Computed values

Compound, Symmetry, Case, Theory, Remark, Result, expt.
O6PSr2V, P4/mmm, -, DFT-PBEsol, -, volume per atom 10.8 Å^3/atom, -
MoSe6Te2W3, Pmm2, "ε_[001] = -1%, uniaxial", DFT (LDA), -, calculated energy band gap 0.70 eV, -
Li8O6Pb, R-3, pressurized to 2.5 GPa, LAK, -, electron effective mass m* 0.78 m₀, -
CuIn4, C2/m, pressurized to 6 GPa, RPBE, -, mean density of states in a window of roughly ±0.2 eV centred on E_F 0.402 states/eV per atom, -
HfS4Zr, -, 2D sheet, HSE06@PBE, -, E_vac − E_CBM 4.85 eV, -
Hf3Zr4Ge, Pmm2, -, MACE-MPA-0 (machine-learned potential), -, softest optical mode frequency at q = 0 (negative if unstable) 29.94 cm^-1, -
SnPbTi2O6, P4mm, -, MACE-MPA-0 (machine-learned potential), -, incompressibility 68 GPa, -
Co3FeGeSi3, R3, -, PET-OMat-S (machine-learned potential), -, softest optical mode frequency at q = 0 (negative if unstable) 167.4 cm^-1, -
ScCu4In3O8, C2/m, +1.6% biaxial strain in the (001) plane, MACE-MPA-0 (machine-learned potential), -, volume per atom 14.3 Å^3/atom, -
CaBrCl, P2/m, -2.4% biaxial strain in the (001) plane, DFT-PBEsol, -, volume per atom 29.4 Å^3/atom, -
tetragonal PbTiO3, P4mm, -, optB88-vdW, -, calculated energy band gap 1.87 eV, -
Al2AsP, Pmn21, -, r²SCAN+D3(BJ)-ATM, doubtful, direction-averaged hole mass m_h (harmonic mean) 0.457 m₀, -
SeZn, -, -, DFT (LDA), -, Voigt–Reuss–Hill shear modulus 24.92 GPa; Hill Young's modulus E_H 66.66 GPa; C11 88.87 GPa; C12 58.11 GPa; C44 34.44 GPa, "shear modulus = 28.9 GPa (polycrystal, ultrasonic pulse-echo overlap), Young's modulus = 67.3 GPa (zinc blende), C11 = 85 GPa (cubic, single crystal, 298 K), C12 = 48.8 GPa (cubic, 293 K), C44 = 40.7 GPa (cubic, single crystal, 298 K)"
CuPtZr2, P4/mmm, -, r²SCAN+SOC, -, mean density of states in a window of roughly ±0.2 eV centred on E_F 0.856 states/eV per atom, -
InO6Sr2Ta, Fm-3m, -, DFT-PBE, -, electron effective mass m* 0.36 m₀, -
C2Mo3O4Ti3, P-3m1, cell parameters taken from Ti3Mo3C2N4, DFT (LDA), "doubtful: the average over energy may be far from the value at the Fermi level itself, and can even change the other way", mean density of states in a window of roughly ±0.4 eV centred on E_F 0.508 states/eV per atom, -
Mg3S2Te, P3m1, -, DFT-PBE, -, volume per atom 26.5 Å^3/atom, -
GaO3Ti, Pm-3m, -, DFT-r2SCAN, -, formation energy -2.04 eV atom⁻¹, -
Mo3S7SeW, P3m1, under biaxial strain of +2% in the (0001) plane, r²SCAN+rVV10, -, volume per atom 19.0 Å^3/atom, -
θ-CuGa2, P4/mmm, under biaxial strain of +1.5% in the (001) plane, DFT-r2SCAN, -, mean density of states in a window of roughly ±0.2 eV centred on E_F 0.260 states/eV per atom; avg. Fermi velocity v_F 10.89 10⁵ m/s; mean in-plane normal stress in the tension-positive convention 1.730 GPa, -
HfN2Zr, P4/mmm, "ε_[100] = +1%, uniaxial", DFT-r2SCAN, without LO-TO splitting, ω_max(Γ) 514 cm^-1, -
Ba2LaO6Ta, Pmm2, pressurized to 8 GPa, DFT-PBEsol, without LO-TO splitting, ω_max(Γ) 826 cm^-1, -
CsF6KMo, F-43m, -, DFT-PBE, -, mean density of states in a window of roughly ±0.2 eV centred on E_F 0.819 states/eV per atom; spin polarization P close to the Fermi level 100 %; max. atomic spin moment m_s 1.290 μB, -
Li3Cd, Fm-3m, +0.75% uniaxial strain along [111], DFT (LDA), -, volume per atom 16.4 Å^3/atom, -
Sn2V, P6422, "ε_[0001] = +3.6%, uniaxial", DFT-PBEsol, -, lattice constant a 5.174 Å; c-axis lattice parameter 7.547 Å; calculated density 8.211 g/cm3; mean nearest-neighbour distance 2.920 Å; distance from tin to the closest atom in its first coordination shell 2.920 Å; largest Sn–ligand distance in the first coordination shell 3.028 Å, -
CuO, P42/mmc, -, DFT-PBEsol, -, C13 143.7 GPa; C33 372.0 GPa; C44 9.41 GPa, -
B4Cd3Mn3O12, R3, -, PBE+U, -, net spin moment 0.23 μ_B/atom, -
Al2O6PbTi, P-3m1, -, SevenNet-l3i5 (machine-learned potential), -, volume per atom 11.7 Å^3/atom, -
ZrSn2S6, C2/m, -, DFT (LDA), -, direction-averaged hole mass m_h (harmonic mean) 1.082 m₀, -
MgZn5S3Se3, Pm, -, MACE-MPA-0 (machine-learned potential), -, softest optical mode frequency at q = 0 (negative if unstable) 51.79 cm^-1, -
Mo3Te3Tl, P63/m, "-1.5% equibiaxial strain in (10-10), other strain components zero", SevenNet-l3i5 (machine-learned potential), -, strain-induced change in total energy 3.932 meV atom⁻¹; mean in-plane normal stress in the tension-positive convention -1.617 GPa, -
Cd5SeTe4, I-4, -, DFT (LDA), -, direction-averaged hole mass m_h (harmonic mean) 0.117 m₀, -